Calculated properties

Formula & Space group & System & Theory & Remark & Result & experimental value \\
\hline
Sr2MgTeO6 & C2/m & Cl substituting for O (5-fold site), 1 in 24 & PBEsol & - & net spin magnetization integrated over the cell 0.926 Bohr magnetons; largest local magnetic moment (spin contribution) 0.132 Bohr magnetons & - \\
MgGaAlSe$_{2}$Te$_{2}$ & C2, No. 5 & - & HLE17 & doubtful & electron band mass 0.40 m_0 & - \\
Pt$_{3}$Ge$_{2}$ & Cmcm, No. 63 & Zr atom occupying a Pt lattice site (10-fold site), 1 of 18 replaced & r²SCAN & - & a-axis length 3.506 angstrom; unit-cell parameter b 12.32 angstrom; length of lattice vector c 7.627 angstrom; average distance from the dopant site to its 10 nearest neighbors 2.832 angstrom; atomic volume change ΔΩ/Ω$_{0}$ 1.640 % & - \\
MoPt2Cu & P4/mmm & - & HSE06 & doubtful: it includes the strain energy of another functional's geometry & formation energy -0.33 eV/atom & - \\
Hf$_{2}$RuGe$_{2}$(100) surface & P4/mbm, No. 127 & thickness t = 6.4 Å & r²SCAN & - & mean NN distance 2.620 angstrom; z$_{max}$ − z$_{min}$ of the slab's atomic positions 5.560 angstrom; shortest interatomic distance 2.487 angstrom & - \\
Rb$_{2}$PdF$_{3}$Br(110) surface & Amm2, No. 38 & thickness t = 7.2 Å & r²SCAN & doubtful: the cells may differ in a second way, such as a distortion that only some of them made, so their differences needn't come from the stated change & calculated min. direct gap 1.964 eV & - \\
Cu$_{4}$In$_{3}$AlSe$_{8}$ & P1, No. 1 & Sn atom occupying an In lattice site (site 3 of 3), 1 of 6 replaced & r²SCAN-L & - & calculated maximum gap around the Fermi energy 0.309 eV; calculated energy of the lowest unoccupied state relative to the highest occupied state 0.000 eV & CuIn0.75Al0.25Se2 (alloy, I-42d): band gap 1.2 eV (film, optical transmission) \\
2H-WS2 & P63/mmc & sheet, 1 layer & r²SCAN+D3(BJ) & - & ionization potential (IP) 5.89 eV & WS2 (R3m): ionisation energy 5.74 eV (film, 1 layer) \\